Simulation summary

| formula | space group | system | functional | remark | result | lab value |
|---|---|---|---|---|---|---|
| La2CuSi | R3m | (11-20) facet, thickness t = 8.4 Å | GGA-PBEsol | - | density of states within about 0.2 eV of the Fermi level 0.734 states/eV per atom | - |
| CaCuPtGe2 | I-4m2 | (100) facet, thickness t = 8.4 Å | OFR2 | - | density of states within about 0.2 eV of the Fermi level 0.474 states/eV per atom | - |
| Mg3Nb6O11 | P-3m1 | As substituting for Mg (4-fold site), 1 in 6 | HSE | doubtful: it includes the strain energy of another functional's geometry | substitution energy 7.03 eV | - |
| SrNbIr | P4/nmm | - | PET-OMat-S (machine-learned potential) | - | elastic constant C44 21.69 GPa; Poisson's ratio (Hill average) 0.296; longitudinal speed of sound in a polycrystal 3.345 km/s; transverse speed of sound in a polycrystal 1.801 km/s; elastic Debye temperature 202.1 K | - |
| MnCr2Se4 | P-1 | neutral vacant Mn site, 28-atom cell, chemical potentials of the pure elements | optPBE-vdW | doubtful: it includes the strain energy of another functional's geometry | defect formation energy 0.23 eV | - |
| Hf2Zr2VS10 | C2/m | Ti atom occupying a Zr lattice site, 1 out of 4 | r2SCAN+rVV10 | - | net spin moment of the cell 2 μB; largest spin moment on one atom 1.089 μB | - |
| LiO | C2/m | - | PBEsol+D3 | - | calculated band gap 2.73 eV | LiO (P63/mmc): optical gap 3.0 eV (powder, 295 K, UV/Vis diffuse reflectance) |
| Zr3Ir | C2 | Cu atom occupying an Ir lattice site, 1 out of 8 | r²SCAN | - | substitution energy 2.15 eV | - |
| Ni2Al9 | P2_1/c | - | HSE | - | density of states within about 0.4 eV of the Fermi level 0.279 states/eV per atom | - |
| Hf3Fe2Cu | P4/mmm | - | r²SCAN | - | volume 15.7 Å³ per atom | - |
| Zr3MoSi2 | Pmc2_1 | Cr atom occupying a Mo lattice site, 1 out of 4 | r²SCAN | doubtful: it includes the strain energy of another functional's geometry | substitution energy 0.97 eV | - |
| ordered CoSe0.75S1.25 | R3 | - | SevenNet-0 (machine-learned potential) | - | transverse speed of sound in a polycrystal 2.908 km/s; elastic Debye temperature 393.6 K | - |
| CdGaAsS | R3m | - | HSE | - | calculated band gap 1.35 eV | - |
| Na3Tl2Br5 | C2/m | (100) facet, thickness t = 18.9 Å | mBEEF | doubtful: it includes the strain energy of another functional's geometry | surface energy 0.22 J/m² | - |
| YSc4Ir5 | P4/mmm | (101) facet, thickness t = 9.5 Å | LDA | doubtful: it includes the strain energy of another functional's geometry | surface energy 2.70 J/m² | - |
| Rb2CrH5 | P4/mmm | neutral vacant Cr site, 32-atom host supercell | r2SCAN+rVV10 | not the ground state | net spin moment of the cell 10 μB; largest spin moment on one atom 2.807 μB | - |